First-principles data

According to HSE06, Mg₂ScIn [No. 123] has a bulk elastic modulus of 55 GPa.
At the SevenNet-0 (machine-learned potential) level, Zr₄ZnInN₂ [No. 187] shows a bulk elastic modulus of 129 GPa.
At the WC level, CuGa₃P₂Te₂ [No. 115] shows a bulk elastic modulus of 67 GPa.
At the MACE-MPA-0 (machine-learned potential) level, Ru₄PtAl₅ [No. 123] shows a bulk elastic modulus of 201 GPa.
At the rVV10 level, TeAsBr [No. 186] shows a bulk elastic modulus of 31 GPa.
At the PBEsol level, TiPd2Zn [P4/mmm] shows a bulk elastic modulus of 169 GPa.
At the r²SCAN level, LiRuAs₂O₆ [No. 146] (remark: not the ground state; doubtful) shows a bulk elastic modulus of 49 GPa.
According to PET-OMat-S (machine-learned potential), ScAgSeTe [R-3m] has a bulk elastic modulus of 55 GPa.
At the PET-MAD-S 1.6 (machine-learned potential) level, TaW2MoAs4 [Pmm2] shows a bulk elastic modulus of 186 GPa.
At the PBEsol level, CaNiZnAl₂ [No. 107] shows a bulk elastic modulus of 77 GPa.
According to PBEsol, CoRh₂Au [No. 119] has a bulk elastic modulus of 224 GPa.
At the PBEsol level, AgAl₇ [No. 65] shows a bulk elastic modulus of 87 GPa.
According to PBEsol, Ni₂CuAl [No. 47] has a bulk elastic modulus of 186 GPa.
At the SevenNet-0 (machine-learned potential) level, Zr2RhGe [P21/m] shows a bulk elastic modulus of 136 GPa.
According to PET-OMAD-S (machine-learned potential), rock-salt CaO [Fm-3m] has a bulk elastic modulus of 110 GPa. As measured, it has a bulk modulus of 114 GPa (298 K, crystalline).
At the PBEsol level, LaPO4 [I41/a] shows a bulk elastic modulus of 148 GPa. Measurements on LaPO4 (P21/c) find a bulk modulus of 125 GPa (single crystal, high-pressure single-crystal X-ray diffraction).